Computed values

Within r2SCAN+rVV10, a sheet of GeSb2Te4 (R3m) (2 layers) (remark: doubtful) is found to have an ionization potential (IP) of 4.2 eV.
Within PBE, the (110) chalcopyrite CuInSe2 surface (4.2 Å film) is found to have an ionization potential (IP) of 5.3 eV. As measured, CuInSe2 (I-42d) has an ionisation energy of 5.65 eV (single crystal, (011) face, photoelectron spectroscopy).
Within PBEsol, a two-dimensional (2D) nanosheet of LaBiO2I2 (remark: doubtful) is found to have an ionization potential (IP) of 6.6 eV.
Within PBEsol+D3, the (110) 3C-SiC surface (No. 216) (9.2 Å film, hydrogen-capped) is found to have an ionization potential (IP) of 5.0 eV.
Within rev-vdW-DF2, a sheet of HfZr2TiSe8 (P2/m) (1 layer) is found to have an ionization potential (IP) of 5.6 eV.
the (11-20) SnGe2Se3 surface (No. 156) (4.0 Å film) was studied in PBE, where its ionization potential (IP) equals 4.8 eV.
Within PBEsol, the (101) surface of ScAlN2 (I41/amd) (7.7 Å film) is found to have an ionization potential (IP) of 3.4 eV.
A two-dimensional (2D) nanosheet of monoclinic GaTe (1 layer) was studied in PBE+D3(BJ) (remark: doubtful: the k-mesh, or the interpolation on it, may be too coarse), where its ionization potential (IP) equals 4.9 eV. Experimentally, GaTe (C2/m) has an ionisation energy of 4.95 eV.
A two-dimensional (2D) nanosheet of WMoO6 (No. 6) (1 layer) was studied in rVV10 (remark: doubtful), where its ionization potential (IP) equals 8.8 eV.
Within optB86b-vdW, the (001) surface of B-Ta2O5 (C2/c) (5.4 Å film) is found to have an ionization potential (IP) of 7.7 eV.
Within PBE, a (11-20) slab of GeTe (about 13 Å thick, with Pb for the outermost Ge) is found to have an ionization potential (IP) of 4.2 eV.
The (10-11) surface of KSbO3 (R-3) (4.5 Å film) was studied in PBEsol, where its ionization potential (IP) equals 5.7 eV.
Within PBE+D4, a sheet of γ-InSe (R3m) (2 layers) is found to have an ionization potential (IP) of 5.7 eV.
Within LDA, a two-dimensional (2D) nanosheet of α-GeSe (No. 62) (3 layers) is found to have an ionization potential (IP) of 4.5 eV. As measured, GeSe (orthorhombic (GeS-type, Pnma)) has an ionisation energy of 5.47 eV (photoemission).
Within PBEsol, a two-dimensional (2D) nanosheet of Al2Ga2Te2SeS (remark: doubtful) is found to have an ionization potential (IP) of 5.6 eV.
A two-dimensional (2D) nanosheet of Hf3S3Te2Se (No. 157) (1 layer) was studied in PBE+D3(BJ), where its ionization potential (IP) equals 4.9 eV.
Within r2SCAN, the (11-20) Al3PAs2 surface (No. 156) (8.0 Å film) is found to have an ionization potential (IP) of 5.8 eV.
Within PBE, the (10-10) wurtzite ZnO surface (No. 186) (5.6 Å film) is found to have an ionization potential (IP) of 6.0 eV. As measured, it has an ionisation energy of 7.82 eV ((10-10) face).
Within r2SCAN+rVV10, the (100) facet of rutile (TiO2) (11.5 Å film) is found to have an ionization potential (IP) of 8.0 eV. In the lab, TiO2 (P42/mnm) shows an ionisation energy of 8.2 eV ((110) face).
the (11-20) Hg2SeTe surface (No. 156) (6.9 Å film) was studied in HSE06, where its ionization potential (IP) equals 5.9 eV.
the (0001) Rh2S3 surface (No. 167) (7.9 Å film) was studied in LAK, where its ionization potential (IP) equals 5.3 eV.
Within AM05, the (11-20) Al5P2As3 surface (No. 160) (8.0 Å film) is found to have an ionization potential (IP) of 5.4 eV.
A two-dimensional (2D) nanosheet of ZrPI (No. 156) (1 layer) was studied in PBE+D3(BJ) (remark: doubtful), where its ionization potential (IP) equals 6.4 eV.
A two-dimensional (2D) nanosheet of orthorhombic GeS (2 layers) was studied in PBEsol, where its ionization potential (IP) equals 4.9 eV. When GeS (orthorhombic (GeS-type, Pnma)) is measured, the ionisation energy is 5.7 eV (photoemission).
Within vdW-DF, a two-dimensional (2D) nanosheet of SiGe3H (with F for the outermost H) is found to have an ionization potential (IP) of 7.1 eV.
the (010) Bi3SbS2Te4 surface (No. 8) (8.5 Å film) was studied in LDA, where its ionization potential (IP) equals 4.8 eV.
the (010) B4N3P surface (No. 8) (4.1 Å film) was studied in r2SCAN, where its ionization potential (IP) equals 6.0 eV.
Within PW91, a two-dimensional (2D) nanosheet of AsSbSeTe2 (No. 160) (3 layers) (remark: doubtful) is found to have an ionization potential (IP) of 4.6 eV.
the (100) SrAgSeF surface (No. 129) (6.3 Å film) was studied in PBEsol, where its ionization potential (IP) equals 3.7 eV.
Within revPBE, the (110) Sn2GeSi surface (No. 12) (12.2 Å film, hydrogen-capped) is found to have an ionization potential (IP) of 4.6 eV.
A two-dimensional (2D) nanosheet of WMoSe4 (No. 59) (5 layers) was studied in rev-vdW-DF2, where its ionization potential (IP) equals 5.1 eV.
A two-dimensional (2D) nanosheet of SnBiSbTe4 (No. 160) (2 layers) was studied in RPBE (remark: doubtful), where its ionization potential (IP) equals 4.5 eV.